Calculated properties

SevenNet-0 (machine-learned potential) run on AlScYN3 (P3m1, No. 156), (11-20)-oriented surface, 8.0 Å thin film finished: surface energy = 1.7 J/m²
PBE+D3(BJ) run on Zr2Br3Cl5 (P1) finished: volume = 29 Å³ per atom
PBEsol run on C3Si (P-4m2, No. 115), neutral C-on-Si antisite defect, 32-atom supercell at +1% (001) epitaxial strain finished: calculated widest gap near the Fermi level = 1.466 eV, calculated gap between filled and empty levels = 1.466 eV
SevenNet-l3i5 (machine-learned potential) run on monoclinic HfO2, (001)-oriented surface, 7.8 Å thin film finished: surface energy = 1.2 J/m²
MS2 run on 3R-NbSe2, two-dimensional (2D) nanosheet, thickness of 2 layers finished: work function = 5.7 eV; vs expt.: NbSe2 (P63/mmc): work function 5.9 eV
PBEsol run on rock-salt RbBr (Fm-3m), neutral Rb interstitial, 32-atom cell (remark: doubtful: the moment doesn't fit the electron count, so bands are partly filled on this k-mesh) finished: net spin moment of the cell = 0.750 μB, largest spin moment on one atom = 0.010 μB
PBEsol run on thortveitite-type Cd2As2O7, (110)-oriented surface, 16.4 Å thin film finished: ionization energy = 7.2 eV
PBE run on BaPtSi3 (I4mm), (100) surface, 6.6 Å film finished: work function = 3.6 eV
HSEsol run on GaSc5N6 (P-3m1, No. 164), neutral Sc-site vacancy (site 3 of 3), 48 atoms per supercell (remark: doubtful: the moment doesn't fit the electron count, so bands are partly filled on this k-mesh) finished: calculated widest gap near the Fermi level = 1.219 eV, calculated gap between filled and empty levels = 0.000 eV, net spin moment of the cell = 1.5 μB, largest spin moment on one atom = 0.227 μB
HSE06 run on CaMg2Sb2 (P-3m1), (10-11) surface, 10.6 Å film finished: electron affinity = 3.7 eV
PBEsol run on TiMoP2 (Imm2), (010) surface, 6.6 Å film finished: work function = 4.5 eV
LDA run on Ag (Fm-3m), (001) surface, 4.0 Å film finished: work function = 4.9 eV; vs expt.: work function 4.64 eV (fcc, single crystal, (001) face)
LDA run on alpha-MnTe (P63/mmc) (remark: not the ground state) finished: density of states within about 0.2 eV of the Fermi level = 0.817 states/eV per atom, mean Fermi velocity = 3.742 10⁵ m/s, spin polarisation near the Fermi level = -18.95 %, largest spin moment on one atom = 3.971 μB; vs expt.: ordered moment 5 μB (NiAs type, for Mn)
r2SCAN run on Cu2SeTe (Pmm2, No. 25), neutral Se self-interstitial, 32-atom simulation cell, with respect to the elemental phases (remark: doubtful: it includes the strain energy of another functional's geometry) finished: formation energy = 2.0 eV
LDA run on PtRhO4 (Cmmm, No. 65), neutral Rh-site vacancy, 24-atom simulation cell, with respect to the elemental phases (remark: doubtful: it includes the strain energy of another functional's geometry) finished: formation energy = 5.0 eV
PBEsol run on B2 AlNi (Pm-3m, No. 221), (110)-oriented surface, 12.1 Å thin film finished: work function = 4.8 eV; vs expt.: work function 4.8 eV (single crystal, (110) face)
PBE run on galena (PbS), (001)-oriented surface, 11.8 Å thin film (remark: doubtful: it includes the strain energy of another functional's geometry) finished: surface energy = 0.2 J/m²
PBE run on TlAs (F-43m, No. 216), (110)-oriented surface, 13.5 Å thin film (remark: doubtful: the gap is so narrow that the bands may be crossed or inverted) finished: calculated band gap = 0.0 eV
SevenNet-l3i5 (machine-learned potential) run on WCrSi4 (C2/m), (100) surface, 11.5 Å film finished: surface energy = 1.5 J/m²
r2SCAN run on Sn2SeS3 (P1, No. 1) finished: energy of mixing from SnS2 and SnSe2 in the I-42d structure = 1.719 meV/atom
SevenNet-0 (machine-learned potential) run on Cr3TiCu2S8 (R-3m, No. 166) finished: bulk modulus = 94 GPa
PBE run on orthorhombic tridymite (SiO2) (C2221, No. 20) finished: volume = 16 Å³ per atom; vs expt.: volume 15.08 Å³/atom (diffraction)
revTPSS run on WSSe (Imm2, No. 44) finished: calculated band gap = 0.8 eV; vs expt.: WSSe (P3m1): optical gap 1.9 eV (film, 1 layer, 0 K, photoluminescence)
r2SCAN run on Mo4Te3SSe4, two-dimensional (2D) nanosheet finished: electron effective mass = 0.61 electron masses
optB88-vdW run on WMoS4 (P-6m2), neutral W interstitial, 24-atom cell, from the pure elements (remark: doubtful: it includes the strain energy of another functional's geometry) finished: formation energy = 3.1 eV
r²SCAN+SOC run on Si4GeSn3 (P2), neutral Ge vacancy, 32-atom cell finished: density of states within about 0.4 eV of the Fermi level = 0.163 states/eV per atom
MS2 run on PbSb2Te4, Ag-for-Pb substitution in a sheet, site fraction 1/4 (remark: doubtful: it includes the strain energy of another functional's geometry) finished: substitution energy = 1.1 eV
PBE run on ZnMgO2 (R3m, No. 160), (11-20)-oriented surface, 4.9 Å thin film finished: calculated smallest direct gap = 2.198 eV; vs expt.: ZnMgO2 (alloy, P63mc): band gap 4.5 eV (film)
MACE-MPA-0 (machine-learned potential) run on ZrMoIr2Si2 (Pmn21) finished: formation energy = -0.8 eV per atom
r2SCAN run on Ta6CN2 (P-31m, No. 162), neutral C-on-N antisite defect, 27 atoms per supercell finished: density of states within about 0.4 eV of the Fermi level = 0.307 states/eV per atom
r2SCAN run on GaBPAs (P3m1, No. 156), neutral Ga self-interstitial, 36 atoms per supercell finished: largest shift of a host atom = 1.394 Å
r2SCAN run on Hf2N2O (C2/c, No. 15) finished: volume = 12 Å³ per atom